Calculated properties

| Compound | Space group | Case | Theory | Remark | Result | experimental value |
|---|---|---|---|---|---|---|
| AlPd₂ | Pnma, no. 62 | - | MS2 | - | E_f -0.84 eV/atom | - |
| Mn5Si3-type Zr5Si3 | P63/mcm | - | PET-OMATPES (a learned potential that was trained on r2SCAN), at its own relaxed structure and not DFT's | - | cell volume per atom 19.2 A^3/atom | volume 18.71 Å³/atom (diffraction) |
| geikielite (magnesium titanate) | - | - | DFT-r2SCAN | - | clamped-ion dielectric permittivity ε(∞) 4.38 | - |
| niter (potassium nitrate) | - | - | RPBE | - | cell length a 7.090 Å; lattice parameter b 5.646 Å; lattice constant c 9.503 Å | a = 6.431, b = 5.414, c = 9.166 Å (298 K, diffraction, on the paper's own axes) |
| α-iron tetraphosphide | P2₁/c, no. 14 | - | vdW-DF2 | - | E_f -0.22 eV/atom | - |
| Ni3TeO6 | R3 | - | BEEF-vdW | - | calculated bandgap 0.61 eV | optical gap 2.6 eV (roughly, the onset of strong interband transitions, at 4.2 and 300 K, from optical transmittance, on a single crystal) |
| fcc palladium hydride | - | - | SCAN | - | elastic constant C33 220 GPa; elastic constant C44 64.0 GPa; elastic constant C66 64.0 GPa | - |
| KBO2 | R-3c | - | optB86b-vdW | - | cell length a 12.799 Å; lattice constant c 7.124 Å | a = 12.79, c = 7.33 Å |
| graphite (C) | P63/mmc | - | DFT-r2SCAN | - | cell length a 2.456 Å; lattice constant c 7.058 Å | a = 2.46, c = 6.71 Å (hexagonal) |
| lithium hydroxide (LiOH) | P4/nmm, no. 129 | - | MS2 | - | cell volume per atom 8.9 A^3/atom | volume 9.08 Å³/atom (diffraction) |
| Mn2ZnAs2 | P-3m1 | - | revPBE+D3 | D3 may have made this false | E_f -0.15 eV/atom | - |
| triclinic copper tungstate | - | - | BEEF-vdW | - | cell length a 4.913 Å; lattice parameter b 4.952 Å; lattice constant c 6.130 Å; α 86.91 deg; lattice angle β 78.71 deg; unit-cell parameter γ 85.17 deg | a = 4.709, b = 5.845, c = 4.884 Å (triclinic cuproscheelite, powder x-ray diffraction, on the paper's own axes) |
| rock-salt AgCl | Fm-3m | - | BEEF-vdW, with its ensemble's spread | - | E_f -0.59 eV/atom | formation enthalpy -127.07 kJ/mol (chlorargyrite, 298.15 K) |
| GaNi₂V | Fm3̄m, no. 225 | - | HSE06+D3 | - | E_f -0.38 eV/atom | - |
| cotunnite-type barium bromide | - | on the r2SCAN+rVV10 structure | QSGW with the vertex | - | calculated smallest valence-to-conduction band separation at the same k-point 7.25 eV | - |
| zinc blende copper(I) chloride | - | - | AM05 | without LO-TO splitting | maximum zone-center phonon frequency (no LO-TO splitting) 154 cm⁻¹ | highest zone-centre phonon 173 cm⁻¹ (single crystal, 80 K, Raman) |